Calculated properties

1. Th2COTe in I-4m2: r2SCAN+rVV10 ΔHf -2.05 eV/atom
2. ZrTa2Ge3 in Pbcm: r2SCAN atomic volume 17.3 A^3/atom
3. Fe2SBr2 in C2: r2SCAN largest local moment 3.34 μ_B, saturation magnetization 0.00 T, min(E_non-FM) − EFM -117 meV per magnetic atom
4. ScTaO3S in P-1: r2SCAN+rVV10 ΔHf -2.97 eV/atom
5. delafossite YCuO2 in R-3m, species: O2, start: crystal: r2SCAN (remark: the crystal is unstable) energy released on O2 uptake 3.42 eV per molecule
6. SrV3In5 in P6/mmm: r2SCAN atomic volume 23.0 A^3/atom
7. BaY2WTe6 in P21/m: r2SCAN ΔHf -1.26 eV/atom
8. CdMn3S4 in P-43m: r2SCAN bulk modulus B 60 GPa
9. Hf3Ta2Al2Si in Cmcm: r2SCAN bulk modulus B 154 GPa
10. CaV4CoInSi in Pmm2: r2SCAN (remark: the magnetic order is undecided) net magnetic moment μ 0.14 μB per atom
11. SrLa2CoO6 in P-1: r2SCAN+U ΔHf -2.81 eV/atom
12. FeMoO4 in I41md: r2SCAN+U energy gain of noncollinear order over the lowest collinear state 3.3 meV per magnetic atom, noncollinear stabilization energy with the crystal structure held fixed 4.0 meV per magnetic atom, noncoplanar stabilization energy relative to the most stable coplanar or collinear spin configuration 0.0 meV per magnetic atom, energy gain ΔE of the lowest spin order identified, collinear or noncollinear, vs. the candidate's own order 5.7 meV per magnetic atom, angle between the closest noncollinear magnetic moments 48 °, m_net per magnetic atom (spins free to rotate) 0.00 μ_B
13. ZrZnBi in P4/nmm, no spin: r2SCAN+rVV10 mass per unit volume 8.97 g/cm3, crystal binding energy relative to isolated atoms 3.52 eV/atom, DOS(EF) 0.799 per eV per atom
14. Co2RuBe3 in C2/m, double counting: fixed, bands: r2scan, kelvin: 600: r2SCAN+DMFT at 600 K with a fixed double counting, paramagnetic DMFT-calculated electronic gap of the paramagnet 0.0 eV, DMFT mass enhancement 1/Z 1.50, γ_DMFT per f.u. 22.9 mJ/(mol K²), largest long-lived local moment along one axis in paramagnetic DMFT 0.34 μ_B, maximum root-mean-square z component of the instantaneous local moment in DMFT 1.35 μ_B
15. Ti6Ge in C2/m: r2SCAN mass per unit volume 5.09 g/cm3, E_hull (compound itself excluded from the hull) 85 meV per atom, crystal binding energy relative to isolated atoms 4.77 eV/atom, DOS(EF) 1.02 per eV per atom
16. NiTe2 in Fd-3m, (100) surface, no spin: r2SCAN+rVV10 work function 4.92 eV [expt.: NiTe2 (P-3m1): work function 4.5 eV (single crystal, (0001) face, 300 K, low-energy cutoff in two-photon photoemission)]
17. YCoSi2 in P21/m, (100) surface: r2SCAN work function 3.06 eV
18. Cu8Bi in P21/c: r2SCAN ΔHf 0.02 eV/atom
19. Lu3MgZrN5 in P3m1: r2SCAN net magnetic moment μ 0.00 μB per atom
20. Ti17CrO3 in R3m: PBEsol bulk modulus B 138 GPa
21. CdGeN2 in Pna21: HSE06 theoretical electronic band gap 2.30 eV
22. Mn4Ge in I4/m: r2SCAN ΔHf -0.13 eV/atom
23. CdHf2O5 in Cmcm, (110) surface: r2SCAN specific surface energy 0.93 J/m^2
24. Ni6Ga3SiAs2 in Pmn21: r2SCAN ΔHf -0.35 eV/atom